formula	method	cell volume per atom [Å^3/atom]	lab value
NaCl-type SnSe	DFT (PBEsol)	26.4	volume = 27.27 Å³/atom (diffraction)